Crystal	Symmetry	System	Method	Remark	Result	experiment
ordered Ge₀.₁₂₅Si₀.₈₇₅	Cm, #8	-	M06-2X	-	computed band gap 2.92 eV	-
SnMg₃SrN₄	Cm, #8	under biaxial strain of +1.5% in the (001) plane	DFT-HSE06	-	computed band gap 2.13 eV	-
CrV₂S₆	P3̄1m, #162	-	HSE12	-	largest spin moment on one atom 2.895 μB	-
Ga₄BAs₃Sb₂	Cm, #8	-	DFT-HSE06	-	mean electron effective mass 0.21 m_e	-
MgNaKTe₂	I4̄m2, #119	-	DFT-r2SCAN	-	formation energy -1.11 eV/atom	-
Al₃InP₂Sb₂	Cm, #8	+1.5% [010]/[001] shear strain	DFT-r2SCAN	without LO-TO splitting	highest zone-center phonon frequency 390 cm-1	-
AgYTe₂	C2/m, #12	-	DFT-PBEsol	doubtful: it relaxed to a cell whose proportions differ from the given one's by over 8%	formation energy -0.91 eV/atom	-
Sc4HfTiIr6	C2/m	-1% biaxial strain in the (100) plane	PET-OMat-S (machine-learned potential)	-	energy relative to the unstrained cell 2.815 meV/atom; mean in-plane stress, positive in tension -2.698 GPa	-
WK₃O₃F₃	R3, #146	-	DFT-HSE06	-	computed band gap 6.21 eV	WK3O3F3 (monoclinic, Cm): band gap = 4.3 eV (298 K, minimum energy of interband transitions)
ZnRh₂Cu	I4̄m2, #119	-	DFT-r2SCAN	-	formation energy -0.12 eV/atom	-
Cu₂Ni	I4/mmm, #139	-2.4% axial strain in the [110] direction	DFT-r2SCAN	-	lowest optical phonon at the zone centre (negative if imaginary) 151.3 cm⁻¹	-
SrCa2LaNi	P4/mmm	-0.75% biaxial strain in the (100) plane	DFT-HSE06	without LO-TO splitting	highest zone-center phonon frequency 187 cm-1	-
Zn₄Ti₂La	I4/mmm, #139	-	DFT-PBEsol	without LO-TO splitting	highest zone-center phonon frequency 286 cm-1	-
TaAg₃Te₄	P4̄3m, #215	-	mTASK	-	computed band gap 1.90 eV	-
GaSc₃Se₄Te₂	C2, #5	-	PET-OMAD-S (machine-learned potential)	-	elastic Debye temperature 230.2 K	-
InZn₂Rh₃	P4/mmm, #123	-	DFT-HSE06	doubtful: it includes the strain energy of another functional's geometry	formation energy -0.60 eV/atom	-
Al5PAs4	I-4m2	-	DFT-r2SCAN	-	density 3.452 g/cm³; mean distance to the nearest neighbour 2.436 Å; lattice constant a 3.987 Å; lattice constant c 28.18 Å; mean distance from the Al site to its 4 nearest neighbours 2.441 Å	-
L12 Fe₃Ge	-	under biaxial strain of -1.6% in the (001) plane	BLYP	-	volume 12.5 Å³/atom	unstrained Fe3Ge (P63/mmc): volume = 12.21 Å³/atom (diffraction)
W₇V	P4/mmm, #123	-	DFT-HSE06	-	computed band gap 0.00 eV	-
Ta₂Nb₂CN₃	P3m1, #156	-	r2SCAN+SOC	-	formation energy -0.98 eV/atom	-
WSTe	R3m	at 3 GPa	PBEsol on HSE06 bands+SOC	-	electron mobility at 300 K (mean over directions) 479.3 cm²/(V s); electron mobility at 300 K (in the basal plane) 496.0 cm²/(V s); electron mobility at 300 K (along c) 445.9 cm²/(V s); hole mobility at 300 K (mean over directions) 224.4 cm²/(V s); hole mobility at 300 K (in the basal plane) 279.3 cm²/(V s); hole mobility at 300 K (along c) 114.7 cm²/(V s)	-
CuSr₂LiO₄	P4/mmm, #123	-	DFT-HSE06	-	computed band gap 1.64 eV	-
ordered Sn₀.₂₅Si₀.₇₅	Cm, #8	-	DFT-r2SCAN	-	lowest optical phonon at the zone centre (negative if imaginary) 62.04 cm⁻¹	-
WVN	P2/m	-	DFT-r2SCAN	-	electron-phonon coupling constant λ 0.445; electrons' mean free path at 300 K 3.563 nm	-
Al2CO	R-3m	+2% biaxial strain in the (11-20) plane	M06	-	computed smallest direct gap 2.388 eV	-
Zn₂PdBa	R3̄m, #166	under biaxial strain of +3.6% in the (0001) plane	DFT-PBEsol	-	volume 24.4 Å³/atom	-
Lu₂O₃	C2/m, #12	-	DFT-PBEsol	without LO-TO splitting	highest zone-center phonon frequency 627 cm-1	Lu2O3 (Ia-3): highest zone-centre phonon = 612 cm⁻¹ (Raman)
GaHf₂B₆	P6/mmm, #191	-	LDA+SOC	-	formation energy -0.49 eV/atom	-
AlInLi₂SeS₃	Cm, #8	-	r2SCAN+D3(BJ)-ATM	-	computed band gap 2.46 eV	-
orthorhombic CrB	-	+2.4% [100]/[010] shear strain	SCAN+rVV10	-	computed band gap 0.00 eV	unstrained CrB (orthorhombic, Bf type, Cmcm): band gap = 0 eV (metallic, no gap)
Ca2SF2	P-3m1	+4.5% shear strain between [0001] and [1-100]	AM05	-	energy relative to the unstrained cell 5.328 meV/atom; shear stress 2.197 GPa	-
PbSr₃Se₄	Pmmm, #47	-	DFT-PBEsol	-	bulk modulus 47 GPa	-